formula	symmetry	case	method	remark	result	experimental value
ZrTi2Sb3	P63/mmc	-	DFT (r2SCAN)	-	density 6.60 g/cm³; energy above competing phases 6 meV/atom; cohesive energy 4.43 eV/atom; states at Fermi level 0.77 per eV per atom	-
CoCl₂·2H₂O	Immm, no. 71	-	DFT (r2SCAN)	-	energy of formation -1.02 eV per atom	CoCl2(H2O)2 (C2/m): formation enthalpy -220.6 kcal/mol (298.15 K)
RbAcHgTe₃	Cmcm, no. 63	-	hybrid DFT (HSE06)	-	theoretical band gap 1.77 eV	-
RbMn₃ScTe₅	P2₁, no. 4	-	r2SCAN+rVV10	-	net moment 0.00 μB per atom	-
Sc2Fe	I4/mmm	-	DFT (r2SCAN)	-	energy of formation 0.03 eV per atom	-
BaNiP2	Cmcm	-	hybrid DFT (HSE06)	-	theoretical band gap 0.52 eV	-
Mn₂Ge	F4̄3m, no. 216	-	DFT (r2SCAN)	-	density 6.13 g/cm³; cohesive energy 3.49 eV/atom; states at Fermi level 0.489 per eV per atom	-
CaMnF₆	R3̄, no. 148	-	r2SCAN+U	-	density 3.14 g/cm³	density 3.07 g/cm³ (LiSbF6 type, powder, X-ray density)
NaTiO(BO3)	P-6c2	compare: mixture	DFT (LDA)	-	volume in LDA 11.01 Å³ per atom; formation energy in LDA -2.830 eV per atom	-
Ba₂OsH₆	Fm3̄m, no. 225	-	DFT-PBE	-	theoretical least direct gap 2.22 eV	-
Li₂FeSnO₄	C2/c, no. 15	-	r2SCAN+U	-	volume 10.2 Å³ per atom	-
Pb₂BiSbO₆	R3, no. 146	-	r2SCAN+rVV10	-	density 9.24 g/cm³; energy above competing phases 56 meV/atom; cohesive energy 4.28 eV/atom	-
LiBN2H6	C2	-	hybrid DFT (HSE06)	-	volume 8.5 Å³ per atom	-
NiTcO3	R-3	-	r2SCAN+U	the magnetic order is undecided	net moment 0.00 μB per atom	-
Mn₃Si₂B₃O₁₂	Ia3̄d, no. 230	-	r2SCAN+U	-	energy of formation -2.47 eV per atom	-
B9C2N9	P3m1	-	hybrid DFT (HSE06)	-	theoretical band gap 5.21 eV	-
Ba2AgReO6	R-3	-	DFT (r2SCAN)	-	electronic permittivity by r2SCAN 5.28	-
zircon-type USiO₄	-	-	r2SCAN+U	-	energy of formation -3.41 eV per atom	formation enthalpy -1970 kJ/mol (powder, 298 K, oxide melt solution calorimetry)
Na2GeIrO6	P21/c	-	DFT (r2SCAN)	-	energy of formation -1.37 eV per atom	-
Rb₇Ni₂F₁₁	I4/mmm, no. 139	-	r2SCAN+U	-	volume 18.2 Å³ per atom	-
SrCa(SO4)2	Amm2	-	r2SCAN+rVV10	-	volume 13.4 Å³ per atom	-
Cs2HgPb	Cmcm	-	DFT-PBE	-	energy of formation -0.24 eV per atom	-
Cs₂NiAs₂	Cmcm, no. 63	-	DFT (r2SCAN)	-	density 4.62 g/cm³; energy above competing phases 22 meV/atom; cohesive energy 2.87 eV/atom	-
TaIrSi	P6̄2m, no. 189	-	DFT (r2SCAN)	-	net moment 0.00 μB per atom	-